Calculated properties

Within PBE, InPS4 (space group I-4) is found to have an elastic stiffness c33 of 28.26 GPa, an elastic stiffness c44 of 15.28 GPa, a Hill-averaged Poisson ratio of 0.228, a vL (polycrystal) of 3.256 km s⁻¹, an isotropic aggregate VS of 1.934 km s⁻¹ and a θD from the mean sound velocity of 214.7 K. Measurements on it find a C33 of 40.56 GPa (Brillouin scattering) and a C44 of 22.8 GPa (Brillouin scattering).
Within PET-MAD-S 1.6+D3(BJ) (machine-learned potential), NaHgSb (space group P6_3/mmc) is found to have a ΔEf of -0.29 eV atom⁻¹.